Simulation summary

Crystal	Space group	Case	Theory	Remark	Result	experiment
In₂S₃ (indium sulphide)	No. 2	substitutional Se impurity at the S site (Se(S)) (site 1 of 3), 1 in 18	hybrid DFT (HSE06)	-	computed largest eigenvalue gap in the neighborhood of the Fermi level 2.089 eV; computed energy gap between occupied and unoccupied states 2.089 eV	undoped In2S3 (beta, tetragonal, I41/amd): band gap = 2.0 eV (single crystal, optical absorption)
MgZnO₂	No. 21	neutral Zn vacancy (V(Zn)) (site 1 of 2), 24-atom cell	DD-r²SCANH	-	computed largest eigenvalue gap in the neighborhood of the Fermi level 2.739 eV; computed energy gap between occupied and unoccupied states 2.739 eV; net spin magnetization integrated over the cell 2 Bohr magnetons; maximum atom-resolved spin moment 0.505 Bohr magnetons	Mg0.5Zn0.5O (alloy): band gap = 4.5 eV (film, metastable solid solution)
delafossite copper(I) aluminate	No. 166	-	r²SCANh	-	computed largest eigenvalue gap in the neighborhood of the Fermi level 3.184 eV; computed energy gap between occupied and unoccupied states 3.184 eV	-
La₃CuSiS₇	No. 173	-	SG4	-	computed largest eigenvalue gap in the neighborhood of the Fermi level 1.653 eV; computed energy gap between occupied and unoccupied states 1.653 eV	-
YBiO₃	No. 15	substitutional Pb impurity at the Bi site (Pb(Bi)), 1 in 8	r²SCAN+rVV10	-	computed largest eigenvalue gap in the neighborhood of the Fermi level 2.397 eV; computed energy gap between occupied and unoccupied states 0.615 eV	YBiO3 (defective fluorite-type cubic, Fm-3m): smallest direct gap = 3.6 eV (film, spectroscopic ellipsometry and optical transmission)
Zr3S5Se	P1	Br substituting for Se, 1 in 4	HSE06+D3(BJ)	-	computed largest eigenvalue gap in the neighborhood of the Fermi level 1.609 eV; computed energy gap between occupied and unoccupied states 0.000 eV	-
In5Ga3P4As4	P3m1	-	HSE12s	doubtful: the result may owe much to the strain of another method's geometry	computed largest eigenvalue gap in the neighborhood of the Fermi level 0.927 eV; computed energy gap between occupied and unoccupied states 0.927 eV	-
In2Ga3As5	Cm	neutral Ga interstitial, 30-atom cell	DFT (PBEsol)	-	computed largest eigenvalue gap in the neighborhood of the Fermi level 0.257 eV; computed energy gap between occupied and unoccupied states 0.000 eV	Ga0.6In0.4As (alloy, F-43m): band gap = 0.9 eV (polycrystal, direct, n-type, extrapolated to 0 K, optical absorption)
6H-carborundum	-	substitutional Ir impurity at the Si site (Ir(Si)) (site 2 of 3), 1 in 24	AM05	doubtful: the moment doesn't fit the electron count, so bands are partly filled on this k-mesh	computed largest eigenvalue gap in the neighborhood of the Fermi level 0.485 eV; computed energy gap between occupied and unoccupied states 0.000 eV	undoped SiC (6H, P63mc): band gap = 3.03 eV (0 K, indirect)
MgSn₂O₅	No. 36	substitutional Cl impurity at the O site (Cl(O)) (site 5 of 5), 5% Cl	r²SCAN+rVV10	-	computed largest eigenvalue gap in the neighborhood of the Fermi level 2.465 eV; computed energy gap between occupied and unoccupied states 0.000 eV	-
Ba₃W₂O₉	No. 167	-	hybrid DFT (HSE06)	-	computed largest eigenvalue gap in the neighborhood of the Fermi level 5.129 eV; computed energy gap between occupied and unoccupied states 5.129 eV	-
MgMn₂P₂O₈F₂	No. 2	-	hybrid DFT (HSE06)	-	computed largest eigenvalue gap in the neighborhood of the Fermi level 3.248 eV; computed energy gap between occupied and unoccupied states 3.248 eV; maximum atom-resolved spin moment 3.515 Bohr magnetons	-